Formula	Space group	System	measured	Method	Remark	Result
CuPt-ordered InGaSb2	-	(11-20) face, film thickness 6.6 Å	-	PET-OMat-S (machine-learned potential)	-	E_surf 0.38 J/m^2
InGaPAs	#24	-	-	SevenNet-0 (machine-learned potential)	-	incompressibility 59 GPa
La8O4SeS7	#6	-	-	PBEsol	-	ρ_calc 5.513 g/cm3; mean nearest-neighbour (NN) spacing 2.562 Å; lattice parameter a 7.077 Å; cell length b 4.079 Å; c-axis lattice parameter 15.43 Å; interaxial angle β in the conventional cell 90.31 deg
NbFeSb	F-43m	neutral Nb vacancy, 24-atom cell	-	r2SCAN	-	mean outward NN displacement Δr around the defect -0.020 Å; maximum atomic displacement in the host lattice 0.020 Å
FeB-type LaSi	#62	(010) face, film thickness 4.0 Å	-	r2SCAN	-	electron affinity 2.21 eV
TiWRu2	#123	(110) face, film thickness 10.4 Å	-	LDA	-	N(E) within ~0.2 eV of EF 0.969 states/eV per atom
InTe	#187	free-standing 2D crystal, layer number N = 1	InTe (P63/mmc): band gap 1.8 eV (film, 2 layers, scanning tunnelling spectroscopy)	PBE+D3(BJ)	-	calculated direct band gap 1.678 eV
Mg2Zn2S3Se	#156	(0001) biaxial strain ε∥ = +1.6%, ordered-cell indexing	-	HSE03	-	calculated widest band gap in the vicinity of the Fermi level 2.848 eV; calculated electronic gap between occupied and empty levels 2.848 eV
AlInO3	#161	(11-20) face, film thickness 7.8 Å	-	PBE	-	mean nearest-neighbour (NN) spacing 1.914 Å; film thickness (nucleus to nucleus) 7.105 Å; smallest interatomic separation 1.811 Å
GaAl5P3As3	#156	V(Al)^0 (site 2 of 5), supercell of 48 atoms	-	r2SCAN	-	mean outward NN displacement Δr around the defect 0.033 Å; maximum atomic displacement in the host lattice 0.260 Å
beta-Ga2O3	C2/m	(100) surface, 11.9 Å film	bulk Ga2O3 (β, C2/m): optical gap 4.7 eV (single crystal, (100) face, UV transmission)	HSE06@PBE	-	calculated band gap 3.97 eV
TiTa3C3	R3m	-	-	LDA	-	lattice parameter a 3.072 Å; c-axis lattice parameter 29.79 Å; ρ_calc 12.82 g/cm3; mean nearest-neighbour (NN) spacing 2.141 Å; smallest interatomic separation 2.123 Å
Li3InGa	-	thin film exposing the (11-20) face, thickness ~9 Å, Al replacing the outermost In atoms	-	PBE	-	mean nearest-neighbour (NN) spacing 2.716 Å; thickness d from the bottommost to the topmost atom 7.446 Å; distance from a substituent to the closest unsubstituted atom of the slab 2.605 Å
CoNiSi2	#31	(100) face, film thickness 9.4 Å	-	LDA	doubtful: it includes the strain energy of another functional's geometry	E_surf 2.55 J/m^2
L12 NiPt3	#221	-	-	r²SCAN+rVV10	-	N(E) within ~0.4 eV of EF 1.208 states/eV per atom; near-EF spin polarization -42.68 %; maximum atom-resolved spin moment 1.036 μ_B
TaNb7N8	#42	-	-	r2SCAN	-	N(E) within ~0.4 eV of EF 0.091 states/eV per atom
SnO	#31	free-standing 2D crystal, layer number N = 1	-	rev-vdW-DF2	-	cleavage energy Ecl 0.30 J/m^2
TaNSe	P21/c	-	-	LDA	-	smallest interatomic separation 2.031 Å
pyrite FeS2	Pa-3	(001) surface, 10.7 Å film	-	PBE	doubtful: it includes the strain energy of another functional's geometry	E_surf 1.28 J/m^2
RuCoAl2	#225	Zn(Ru), 1/8 substitution	-	revPBE	-	N(E) within ~0.4 eV of EF 0.412 states/eV per atom
L10 NiFe	P4/mmm	(110) surface, 10.7 Å film	-	PBE	-	maximum atom-resolved spin moment 2.977 μ_B
wurtzite CdTe	#186	-	CdTe (F-43m): volume 34.01 Å³/atom (diffraction)	bond-order (force field)	-	volume per atom 34.1 Å³/atom
SrTiTe3	#194	-	-	LDA	doubtful: it includes the strain energy of another functional's geometry	enthalpy of formation -0.92 eV atom⁻¹
Mo3WS4Te4	-	free-standing 2D crystal	-	PBE	-	enthalpy of formation -0.49 eV atom⁻¹
Hf2ZrN2	P2/m	-	-	PW91	-	N(E) within ~0.4 eV of EF 0.426 states/eV per atom
vacancy-ordered double perovskite Cs2PtI6	-	(111) face, film thickness 13.0 Å	-	HSE06@PBE	-	valence band maximum below the vacuum level 6.02 eV
L21 Co2FeAl	-	-	CoFe0.5Al0.5 (Pm-3m): ordered moment 2.68 μB (film, 10 nm, for Fe, 300 K, XMCD sum rules)	PBE	-	average electron speed at the Fermi level 6.312 10⁵ m/s; maximum atom-resolved spin moment 2.713 μ_B
CdHgS2	#160	(11-20) face, film thickness 8.4 Å	-	LAK	-	electron affinity 4.60 eV
Ba2InBi	Amm2	(110) surface, 7.2 Å film	-	revPBE	doubtful: it includes the strain energy of another functional's geometry	E_surf 0.29 J/m^2
CsRbLu2Se4	#12	-	-	PET-OMat-S (machine-learned potential)	-	incompressibility 36 GPa
Ga5AlN6	#156	Pb(Ga) (site 5 of 5), 1/20 substitution	-	SevenNet-0 (machine-learned potential)	-	substitution energy E_sub 3.89 eV
B6As	R-3m	neutral As-on-B antisite (next to 6 B), 28-atom cell, As-rich	-	PBE	-	defect formation enthalpy ΔHf 4.64 eV